TlGaPAs [R3m] was studied in WC, where its computed band gap equals 0.00 eV.
Within rSCAN, Cu3TaSe4 [P-43m] is found to have a computed band gap of 1.74 eV. Measurements on it find a band gap of 2.36 eV (powder, optical measurement).
wurtzite CdS (+4.5% shear strain between [0001] and [1-100]) was studied in HSE06@PBE, where its computed band gap equals 2.06 eV. Experimentally, unstrained CdS (P63mc) has a band gap of 2.42 eV (bulk).
Within LDA, a 2D sheet of Sb2Te3 is found to have a computed band gap of 0.66 eV.
Within LAK, SrCa3Zn2N4 [Amm2] is found to have a computed band gap of 1.15 eV.
Within HSE03, ordered Sn0.5625Si0.4375 [Cm] is found to have a computed band gap of 0.29 eV.
Within SCAN, MgAl2SnO6 [R32] is found to have a computed band gap of 2.22 eV.
Within PBE0@PBE, LiAg3Cl2Br2 [P4mm] (+2% uniaxial strain along [100]) is found to have a computed band gap of 2.93 eV.